Calculated properties

crystal, space group, system, method, remark, E_form [eV per atom], expt.
TaNb5CN2, "Cm, #8", -, GGA-PBEsol, doubtful: it includes the strain energy of another functional's geometry, -1.02, -
alpha-molybdenum disilicide, "I4/mmm, #139", -, LDA, doubtful: it includes the strain energy of another functional's geometry, -0.53, formation enthalpy = -130 kJ/mol
CaCu5-type YNi5, -, -, GGA-PBE, doubtful: it includes the strain energy of another functional's geometry, -0.32, "formation enthalpy = -204.6 kJ/mol (298 K, experimental value quoted from Pasturel et al.)"
TiVO4, Pc, -, GGA-PBEsol, doubtful: it includes the strain energy of another functional's geometry, -2.76, -
MgZnO2 (magnesium zinc oxide), "R3m, #160", -, GGA-PBE, -, -2.04, -
Mg7CdZn2S6Se4, "P1, #1", -, GGA-PBEsol, -, -1.13, -
In4GaAlAs6 (indium gallium aluminum arsenide), "Cm, #8", -, GGA-PBEsol, doubtful: it includes the strain energy of another functional's geometry, -0.23, -
Ba2Ca2LiMg3Zn4, Pm, -, SevenNet-0 (machine-learned potential), -, -0.15, -
Na4SeS5, "Cm, #8", -, GGA-PBEsol, -, -0.70, -
TiTaAl4, Amm2, -, GGA-PBE, -, -0.30, -
HfGe3O8, "P2/m, #10", -, MACE-MPA-0 (machine-learned potential), -, -2.22, -
Bi4S3Te3, "Cm, #8", "2D sheet, 1 layer", optB86b-vdW, doubtful: it includes the strain energy of another functional's geometry, -0.26, -
calcium zirconium sulfide (CaZrS3), "Pnma, #62", -, r²SCAN, doubtful: it includes the strain energy of another functional's geometry, -2.04, -
Ga3Al3Sb3BiAs2, "Cm, #8", -, r2SCAN+D3(BJ), doubtful: it includes the strain energy of another functional's geometry, -0.24, -
Al3PAs2, "Imm2, #44", -, PW91, doubtful: it includes the strain energy of another functional's geometry, -0.58, -
Ga3AsP2, "Cc, #9", -, LAK, doubtful: it includes the strain energy of another functional's geometry, -0.54, -